DFT results

B2CS [P3m1] by DFT (LDA) (remark: doubtful: it relaxed to a cell whose proportions differ from the given one's by over 8%) → elastic-constant Debye temperature T_D 1191 K
Si-XII by DFT (LDA) (remark: doubtful) → elastic-constant Debye temperature T_D 646.9 K; vs observed: Si (Fd-3m): Debye temperature = 636 K (calorimetric, near 0 K, from T^3 law)
Cu₂CoSnS₄ [C2] by PET-OMat-S (machine-learned potential) → elastic-constant Debye temperature T_D 314.6 K; vs observed: Cu2CoSnS4 (stannite, I-42m): Debye temperature = 276.4 K (ceramic, 97% dense, 300 K, from elastic constants, ultrasonic)
NaAgTe [P4/nmm] by DFT-r2SCAN → elastic-constant Debye temperature T_D 175.6 K
B₂Al₃P₄As [R3m] by DFT-PBEsol → elastic-constant Debye temperature T_D 568.5 K
SrSi₂ [R-3m] by DFT-PBEsol → elastic-constant Debye temperature T_D 411.9 K; vs observed: SrSi2 (P4332): Debye temperature = 380 K (polycrystal, from elastic constants, quoted from Hashimoto et al.)
marcasite-type FeSe₂ [Pnnm] by DFT-PBE → elastic-constant Debye temperature T_D 459.7 K; vs observed: Debye temperature = 366 K (calorimetric, near 0 K, from T^3 law)
L12 TiCo₃ by DFT-PBEsol → elastic-constant Debye temperature T_D 499.4 K
CdFe₂O₄ [I4₁/amd] by DFT-PBEsol → elastic-constant Debye temperature T_D 369.8 K
YAl₂InN₄ [P2/m] by DFT-r2SCAN → elastic-constant Debye temperature T_D 686.0 K
RuNiSi₂ [P4/mmm] by DFT-PBE → elastic-constant Debye temperature T_D 448.9 K
HfSe₂ [Pa-3] by rev-vdW-DF2 → elastic-constant Debye temperature T_D 243.9 K